* Hf1 S1 Se5 Sn2, nanosheet, uniaxially strained by -0.5% along a shortest lattice vector: HSE06@PBE (remark: doubtful) EA 5.45 eV
* bcc Mo: LDA volume 15.0 A^3/atom [measured: volume 15.58 Å³/atom (diffraction)]
* Pt1 Se1 Te1 Zn1 [P4/mmm, No. 123], uniaxial strain ε = -2.4% along [110]: r²SCAN mean lateral strain ε_lat 0.526 %
* Cd1 O6 Sn2 Zn1 [R3, No. 146], -1.5% uniaxial deformation along [11-20], cell otherwise fixed: LDA calculated minimum direct energy gap 1.363 eV
* In2 Lu3 N5 [C2/m, No. 12]: SevenNet-l3i5 (machine-learned potential) (remark: without LO-TO splitting) highest-frequency Γ mode without LO–TO splitting 545 cm^-1
* awaruite (Ni3Fe): PBE volume 11.3 A^3/atom [measured: volume 11.14 Å³/atom (diffraction)]
* Pd3Cu3Ge2 [R-3m], at 4 GPa: PBE mean density of states in a window of roughly ±0.2 eV centred on EF 0.368 states/eV per atom
* Ga1 N8 Sc1 Y6 [C2/m, No. 12], uniaxial strain ε = +3% along [010]: PBEsol volume 13.5 A^3/atom